First-principles data

[r2SCAN] tetragonal potassium thallium fluoride K₃TlF₄ in I4/mmm, #139: density-of-states mass of the electrons = 3.01 mₑ, electron mass in the lightest direction = 0.70 mₑ, electron mass in the heaviest direction = 2.72 mₑ, electrons' distance to the next band at their edge = 0.72 eV, density-of-states mass of the holes = 1.94 mₑ, hole mass in the lightest direction = 0.54 mₑ
[r2SCAN+D4] trigonal TeS in P3₂21, #154: net magnetic moment = 0.0 μB per atom
[a calculation of effective masses (r2SCAN on HSE06's structure, without spin-orbit coupling)] Cs2CdO2 in Ibam: hole mass in the lightest direction = 2.78 mₑ, hole mass in the heaviest direction = 14.17 mₑ, holes' distance to the next band at their edge = 0.23 eV, electrons' least distance to the next band, among the states near their edge = 2.05 eV, holes' least distance to the next band, among the states near their edge = 0.08 eV
[r2SCAN] orthorhombic gallium aluminum antimonide Ga₂AlSb₃ in Imm2, #44 (remark: without LO-TO splitting): highest zone-center phonon frequency = 317 cm⁻¹
[r2SCAN, from the optical spectrum] tetragonal KBi intermetallic in P4/mmm, #123: plasma energy of the free electrons = 6.49 eV
[PBEsol, at 300 K with vibrations] tetragonal SmMo₂Si₂C in P4/mmm, #123: volume at 300 K with vibrations by PBEsol = 15.65 Å³ per atom
[r2SCAN+D4] ICl in P4/mnc, no spin: volume = 37 Å³ per atom [measured: ICl (P21/c): volume 35.72 Å³/atom (diffraction)]
[r2SCAN] trigonal sodium lead bismuth fluoride NaPbBiF₆ in P3, #143: net magnetic moment = 0.0 μB per atom
[HSE06] CuScTe2 in R3m: calculated band gap = 0.8 eV
[DD-r2SCANH with spin-orbit coupling] BaCeF6 in R-3: calculated band gap = 7.6 eV
[r2SCAN] monoclinic potassium sodium cadmium oxide KNaCdO₂ in C2/c, #15: electronic permittivity by r2SCAN = 3.39
[HSE06 (with r2SCAN's spin-orbit coupling added)] monoclinic Ca₂P₂Se₆ in P2₁/c, #14, gap: HSE06, wavelength: 589, thickness: 500: calculated band gap with spin-orbit coupling = 3.17 eV, calculated excess of the least direct gap over the band gap with spin-orbit coupling = 0.03 eV
[r2SCAN] AcAgBi2 in P4/nmm: resistivity at 300 K = 38 μΩ cm
[HSE06] natrite (Na₂CO₃): calculated least direct gap = 5.83 eV, density = 2.54 g/cm³, energy above competing phases = -228 meV/atom [measured: density 2532 kg/m³ (293 K)]
[r2SCAN] tetragonal lithium gold aluminum telluride LiAuAl₂Te₄ in I-4, #82: formation energy = -0.6 eV per atom
[r2SCAN] rhombohedral Ca₂NCl in R-3m, #166: density = 2.84 g/cm³, energy above competing phases = -135 meV/atom, cohesive energy = 4.39 eV/atom